DFT results

MACE-MPA-0 (machine-learned potential) predicts that CuAl3 in P-6m2 has a formation energy of -0.04 eV/atom. r²SCAN predicts that Co in Fm-3m has a θD^el of 518.6 K. Experiment gives it a Debye temperature of 410 K (cubic). r2SCAN+D3(BJ)-ATM predicts that GaAl2Sb3 in P3m1 has an atomic volume of 28.9 Å³ per atom. MACE-MPA-0 (machine-learned potential) gives IrSi in F-43m (at 12 GPa) (remark: without LO-TO splitting) a top zone-centre optical mode of 429 1/cm. PET-OMAD-S (machine-learned potential) gives CaMg14Ta in P-6m2 (remark: without LO-TO splitting) a top zone-centre optical mode of 278 1/cm. vdW-DF-cx predicts that PdTe2 in P-3m1 (remark: doubtful) has an average electron speed at the Fermi level of 6.177 10⁵ m/s. RPBE gives 21R-SiC in R3m (-2% biaxial strain in the (0001) plane) an electron band mass of 0.51 m₀. When unstrained SiC (phase not stated) is measured, the electron mass is 0.6 m_e (mean value). PET-MAD-S 1.6 (machine-learned potential) gives KNaTiF6 in F-43m a Hill-averaged shear modulus GH of 18.83 GPa, a VRH Young's modulus of 48.50 GPa, an elastic tensor component C11 of 81.23 GPa, an elastic tensor component C12 of 16.52 GPa and an elastic tensor component C44 of 12.90 GPa. LDA gives Cu6STe5 in Pmm2 (+1% biaxial strain in the (001) plane) (remark: doubtful: it includes the strain energy of another functional's geometry) a strain energy of 3.012 meV/atom. LDA predicts that InGaAsSb in R3m has a formation energy of -0.18 eV/atom. LDA gives TiSnS2Se2 in P2/m (on the lattice of TiPtS2Se2) a density of states N(E) averaged over approximately EF ± 0.2 eV of 0.244 states/eV per atom. r²SCAN gives YScAl2O6 in I-42m a theoretical Eg^dir of 3.476 eV. mBJ gives Hg2Zn3S4Se in Imm2 (+4.5% shear strain between [100] and [010]) a hole effective mass mh* harmonically averaged over directions of 0.509 m₀. GGA-PBE predicts that BiVS4 in P-6m2 has a total magnetic moment per atom of 0.12 Bohr magnetons per atom. Stillinger-Weber (force field) gives Cd4SSe2Te in P3m1 (+1% biaxial strain in the (0001) plane, other dimensions held) a strain energy of 2.074 meV/atom and a mean in-plane normal stress in the tension-positive convention of 1.159 GPa. GGA-PBEsol predicts that TiTaN2 in P4/mmm (+3% biaxial strain in the (001) plane, other dimensions held) has a density of states N(E) averaged over approximately EF ± 0.2 eV of 0.475 states/eV per atom, a strain energy of 41.78 meV/atom and a mean in-plane normal stress in the tension-positive convention of 21.09 GPa. PET-OMat-S (machine-learned potential) gives CdGeNSb in P3m1 an elastic tensor component C44 of 10.56 GPa. GGA-PBEsol predicts that TiGe2 in I4/mmm has a ρ of 6.393 g/cm^3, a nearest-neighbor distance averaged over all atoms of 2.751 Å, a unit-cell edge length a of 2.751 Å, a lattice parameter c of 13.26 Å and an average distance from the Ge site to its 12 nearest neighbors of 2.941 Å. In the lab, TiGe2 (TiSi2 type, Fddd) shows a density of 6.69 g/cm³ (X-ray). PBE+U gives In2Cr2Ga2O9 in Pbam an atomic volume of 12.7 Å³ per atom. GGA-PBEsol gives a sheet of InGaSe2 (remark: doubtful) an ionization energy of 6.07 eV. r²SCAN predicts that TiAs in Fm-3m (-4.5% biaxial strain in the (001) plane, other dimensions held) has a density of states N(E) averaged over approximately EF ± 0.2 eV of 0.666 states/eV per atom, an average electron speed at the Fermi level of 5.019 10⁵ m/s, a strain energy of 87.85 meV/atom and a mean in-plane normal stress in the tension-positive convention of -19.91 GPa. GGA-PBEsol gives Si8CGe7 in C2 (-0.75% biaxial strain in the (001) plane) a theoretical band gap of 0.24 eV. GGA-PBEsol gives SnZn4O5 in Imm2 a ρ of 5.891 g/cm^3, a nearest-neighbor distance averaged over all atoms of 2.008 Å, a unit-cell edge length a of 3.264 Å, a length of lattice vector b of 16.98 Å, a lattice parameter c of 4.683 Å and an average distance from the Sn site to its 4 nearest neighbors of 2.284 Å. PET-OMat-S (machine-learned potential) gives D023 ZrAl3 in I4/mmm an elastic tensor component C44 of 76.98 GPa, a Poisson's ratio (Voigt–Reuss–Hill average) of 0.198, a longitudinal wave speed cL in a polycrystal of 7.021 km/s, an aggregate shear-wave velocity VS of 4.309 km/s and a θD^el of 545.9 K. Experimentally, it has a C44 of 87.2 GPa (295 K), a Poisson's ratio of 0.19 (single crystal) and a Debye temperature of 575 K (from elastic constants, from measured room-temperature elastic constants). GW (G₀W₀@PBE) predicts that α-Al2O3 (-1.2% biaxial strain in the (0001) plane) has a theoretical Eg^dir of 8.827 eV. Measurements on unstrained Al2O3 (α (corundum), R-3c) find a band gap of 9.0 eV (approximate value). GGA-PBEsol predicts that TaV4Mo in F-43m has a unit-cell edge length a of 6.994 Å, a ρ of 9.334 g/cm^3 and a nearest-neighbor distance averaged over all atoms of 2.615 Å. PET-OMat-S (machine-learned potential) predicts that InGa3P3As in Cm has an atomic volume of 22.9 Å³ per atom. GGA-PBEsol gives GeSi5 in Pmma (at 3 GPa) a theoretical Eg^dir of 0.556 eV. HSE gives A-site-ordered perovskite BaLaCo2O6 in P4/mmm a theoretical band gap of 0.00 eV. GGA-PBE gives LaMoGe3 in P6_3/mmc (remark: without LO-TO splitting) a top zone-centre optical mode of 266 1/cm. PBE+D3(BJ) predicts that SnSiO4 in P2 (+3% uniaxial strain along [100], other dimensions held) has an electron band mass of 0.48 m₀. BLYP+U gives perovskite RbMnF3 in Pm-3m (-4.5% biaxial strain in the (001) plane, other dimensions held) a largest local magnetic moment (spin contribution) of 4.603 Bohr magnetons.